Calculations on L21 Ni2HfGa with HSE06+D3 yield an E_form of -0.66 eV/atom. With revPBE, we obtain for PtCu3 (Pm-3m, #221) an E_form of -0.14 eV/atom. Measurements on PtCu3 (Pm-3m) find a formation enthalpy of -43.2 kJ/mol, or -0.112 eV per atom. Calculations on FeB-type titanium monoboride with r2SCAN yield an E_form of -0.90 eV/atom. Experimentally, TiB (Pnma) has a formation enthalpy of -158.8 kJ/mol (literature value). With r2SCAN, corrected for spin-orbit coupling, we obtain for Os2Si3 (osmium sesquisilicide) (Pbcn, #60) an E_form of -0.42 eV/atom. Measurements on it find a formation enthalpy of -49.5 kcal/mol (298 K).